DFT results

crystal	symmetry	theory	computed maximum gap around the Fermi energy [eV]	computed HOMO-LUMO energy gap ΔE$_{HL}$ [eV]	experiment
β′-MoO3	P21/c	PBEsol0	3.403	3.403	MoO3 (orthorhombic layered, Pnma): band gap 3.0 eV